Simulation summary

HSE06@PBE run on ZnSiO3 (space group C2/m), (100) face, 17.8 Å film finished: electron affinity = 4.64 eV
GFN1-xTB (tight binding) run on Ge3Si (space group P3m1) finished: computed gap between filled and empty levels = 0.128 eV
GGA-PBE run on ZrTiNbN3 (space group I4mm), neutral N vacancy (next to 4 Nb, 1 Ti and 1 Zr), under -1% of biaxial strain in the (001) plane, 30-atom cell finished: mean outward shift of the defect site's first shell of neighbours = -0.062 Å, largest shift of a host atom = 0.100 Å
PET-OMat-S (machine-learned potential) run on IrO2 (space group P4_2/mnm) finished: volume = 11.0 Å³/atom [observed: volume 10.68 Å³/atom (diffraction)]
LDA run on NbO2 (space group Fddd) finished: volume = 11.4 Å³/atom [observed: NbO2 (I41/a): volume 11.72 Å³/atom (diffraction)]
vdW-DF-C09 run on vacancy-ordered double perovskite Cs2WCl6 (space group Fm-3m), (110) face, 3.6 Å film finished: density of states within about 0.2 eV of the Fermi level = 1.743 states/eV per atom
SevenNet-l3i5 (machine-learned potential) run on CsTiICl2 (space group P4/mmm) finished: shear modulus (Hill average) = 14.07 GPa, Young's modulus (Hill average) = 35.66 GPa, highest zone-centre vibration of the computed cell = 180.5 cm⁻¹
GGA-PBEsol run on Ga3AlAs4 (space group P3m1), (11-20) surface, 4.0 Å film finished: surface energy = 0.56 J/m2
HSE06@PBE run on 1T-SnSSe, isolated sheet, 1 layer (remark: doubtful) finished: ionization potential = 6.44 eV
GGA-PBEsol run on Ge2SiN4 (space group P2_1/m), (010) face, 6.0 Å film finished: electron affinity = 4.79 eV
r2SCAN0 run on Ga2Al3P5 (space group Cm), neutral Va_Ga defect (site 1 of 2), 30-atom cell (remark: doubtful: the moment doesn't fit the electron count, so bands are partly filled on this k-mesh) finished: computed widest gap near the Fermi level = 1.083 eV, computed gap between filled and empty levels = 0.000 eV, net spin moment of the cell = 2 μB, largest spin moment on one atom = 0.330 μB
GGA-PBEsol run on SrMnSbF (space group P4/nmm), Fe_Mn defect, 1 in 8 finished: computed gap between filled and empty levels = 0.000 eV
PBE0@PBE run on AlAs, thin film exposing the (110) face, about 14 Å thick, with Sb for the outermost As finished: computed band gap = 1.49 eV
GGA-PBE run on GaAl3O6 (space group R3), neutral Va_O defect (site 1 of 2), 40-atom cell, from the pure elements (remark: doubtful: it includes the strain energy of another functional's geometry) finished: formation energy = 5.18 eV
MACE-MPA-0+D3(BJ) (machine-learned potential) run on InGaSe2 (space group Cm), isolated sheet, 1 layer finished: formation energy = -0.49 eV/atom
PET-MAD-S 1.6 (machine-learned potential) run on hcp Al (space group P6_3/mmc) finished: volume = 16.0 Å³/atom [observed: Al (Fm-3m): volume 16.60 Å³/atom (diffraction)]
rev-vdW-DF2 run on W3MoSe6Te2 (space group P3m1), P_Se defect (site 1 of 6), 5.56% P finished: lattice constant a = 3.361 Å, lattice constant c = 26.45 Å, mean distance from the doped site to its 3 nearest neighbours = 2.408 Å, change in volume per atom = -0.628 %
GGA-PBEsol run on CdZnO2 (space group P-4m2), neutral Zn_Cd defect, under -2.4% of biaxial strain in the (001) plane (on the ordered crystal's own axes), 32-atom cell finished: mean outward shift of the defect site's first shell of neighbours = -0.184 Å, largest shift of a host atom = 0.184 Å
r²SCAN run on cubic SrF2, neutral H_i defect, 24-atom cell finished: largest shift of a host atom = 0.017 Å
GGA-PBE run on AlBN2 (space group P3m1), Ge_Al defect, 1 in 9 (remark: doubtful: it includes the strain energy of another functional's geometry) finished: substitution energy = 5.40 eV
PET-OMAD-S (machine-learned potential) run on MgHg4S5 (space group R3m) finished: elastic constant C44 = 13.00 GPa
GGA-PBE run on MgCoO2 (space group R-3m), Bi_Co defect, 25% Bi finished: density of states within about 0.4 eV of the Fermi level = 0.323 states/eV per atom, spin polarisation near the Fermi level = -99.98 %, net spin moment of the cell = 8 μB, largest spin moment on one atom = 2.339 μB
LDA run on anhydrite (CaSO4), (100) face, 10.5 Å film finished: electron affinity = 2.15 eV
GGA-PBE run on MgSnAs2 (space group R3m), (11-20) face, 8.7 Å film finished: ionization potential = 5.08 eV
revPBE+D3(BJ) run on SnGeS4 (space group I4_1/a), Sb_Ge defect, 1 in 10 (remark: doubtful: it includes the strain energy of another functional's geometry) finished: substitution energy = 1.59 eV
PET-OMAD-S (machine-learned potential) run on Ge2SbAuTe5 (space group P3m1) finished: lowest optical phonon at the zone centre (negative if imaginary) = 25.31 cm⁻¹
GGA-PBEsol run on Cr3Ga (space group Pm-3n), Ge substituting for Ga, 1 in 8 finished: lattice constant a = 4.535 Å, mean distance from the doped site to its 12 nearest neighbours = 2.535 Å, change in volume per atom = 0.114 %
PET-OMAD-S (machine-learned potential) run on Au2AgSn (space group Cmcm), (001) surface, 12.3 Å film finished: surface energy = 0.57 J/m2
PBE+U run on alpha-LiSiNO, Cd_Li defect, 1 in 8 finished: computed widest gap near the Fermi level = 3.220 eV, computed gap between filled and empty levels = 0.000 eV
revPBE+D3(BJ) run on Al3PSb2 (space group Cm), Sn_P defect, 1 in 5 (remark: doubtful) finished: substitution energy = 2.10 eV
GGA-PBEsol run on PdSn4 (space group Ccce), (001) face, 12.8 Å film finished: surface energy = 0.80 J/m2
WC run on Ba2CuO2Br (space group R-3m), neutral Va_O defect, 24-atom cell, from the pure elements (remark: doubtful: it includes the strain energy of another functional's geometry) finished: formation energy = 5.06 eV